Calculated properties

CaMnSSe (Cm), -0.8% uniaxial strain along [100] / AM05 / magnetic moment: 0.0 μB/atom
iridium (Im$\bar{3}$m, cubic) / AM05 / magnetic moment: 0.5 μB/atom
SnGeRhVTe$_6$, nanosheet, +1.2% biaxial strain in its plane / DFT (r2SCAN) / magnetic moment: 0.2 μB/atom
Na$_2$Co$_2$Ge$_2$O$_7$ (Ama2, orthorhombic) / PBE+U / magnetic moment: 0.0 μB/atom
Li$_2$CoCl$_4$ (Cmmm, orthorhombic), +1.6% uniaxial strain along [100] / DFT (r2SCAN) / magnetic moment: 0.4 μB/atom [lab value: unstrained Li2CoCl4 (Cmmm): saturation moment per atom 0.34 μB (powder, in a saturating field, 2.5 K, SQUID magnetisation at 70 kOe)]
Mn$_3$FeNi$_4$ (P4/mmm, tetragonal), -2% biaxial strain in the (001) plane / DFT-PBEsol / magnetic moment: 2.0 μB/atom
Eu$_2$IrIn$_8$ (P4/mmm, tetragonal) / PBE+U / magnetic moment: 0.0 μB/atom
CoAgAl (P3m1, trigonal), +2.4% biaxial strain in the (0001) plane, other dimensions held / DFT (r2SCAN) / magnetic moment: 0.5 μB/atom
CoCu (P$\bar{6}$m2, hexagonal), -1% uniaxial strain along [11-20] / DFT (r2SCAN) / magnetic moment: 0.9 μB/atom
manganese bismuth (P6$_3$/mmc, hexagonal) / DFT (LDA) / magnetic moment: 1.7 μB/atom [lab value: saturation moment per atom 1.98 μB (0 K)]
Sr$_3$Ni$_2$Au$_6$Sn$_3$ (C2/m, monoclinic) / DFT-PBE / magnetic moment: 0.0 μB/atom
CrFeB2 (I41md) / revPBE / magnetic moment: 0.5 μB/atom
Na$_2$Cu$_2$MoO$_6$ (C2, monoclinic) / DFT-PBEsol / magnetic moment: 0.0 μB/atom
Fe$_3$ZnC (Pm$\bar{3}$m, cubic), +1.6% biaxial strain in the (001) plane, other dimensions held / DFT-PBEsol / magnetic moment: 0.8 μB/atom
Gd2GeSi (Amm2) / DFT-PBE / magnetic moment: 3.6 μB/atom
RbFeCl3 (#194) / DFT (r2SCAN) / magnetic moment: 0.8 μB/atom